Crystal  System  Functional  Mean atomic volume [A^3/atom]  measured
layered lithium cobalt dioxide  [1$\bar{1}$00] axis strained uniaxially by +3.6%  r²SCAN  8  unstrained LiCoO2 (R-3m): volume 8.04 Å³/atom (298 K, diffraction)